First-principles data

With DFT (PBE), we obtain for half-Heusler TiNiSi (+1.6% uniaxial deformation along [111]) an average volume per atom of 14.6 Å³ per atom. Experiment gives unstrained TiNiSi (Pnma) a volume of 13.19 Å³/atom (diffraction). Calculations on SrMn$_3$V$_4$O$_{12}$ [C2/m] with PBE+U yield an average volume per atom of 10.9 Å³ per atom. Calculations on Ga$_3$AlN$_4$ [Cm] with PET-OMAD-S (machine-learned potential) yield an average volume per atom of 11.2 Å³ per atom. With DFT (PBEsol), we obtain for TaCo$_3$ [R$\bar{3}$m] ((0001) plane strained biaxially by +2.4%) an average volume per atom of 11.9 Å³ per atom. Experiment gives unstrained TaCo3 (R-3m) a volume of 12.21 Å³/atom (diffraction). Calculations on alumotantite (aluminium tantalate) with DFT (PBE) yield an average volume per atom of 10.3 Å³ per atom. When AlTaO4 (Pbcn) is measured, the volume is 10.06 Å³/atom (diffraction). Calculations on C15 ThIr$_2$ with SevenNet-0 (machine-learned potential) yield an average volume per atom of 19.1 Å³ per atom. In the lab, ThIr2 (Fd-3m) shows a volume of 18.73 Å³/atom (diffraction). Calculations on In3ScO6 [R-3] (R-3 order with 12% unlike pairs) with DFT (PBE) yield an average volume per atom of 12.9 Å³ per atom. With MACE-MPA-0 (machine-learned potential), we obtain for Zr$_2$TiVSi$_8$ [P2] an average volume per atom of 14.9 Å³ per atom.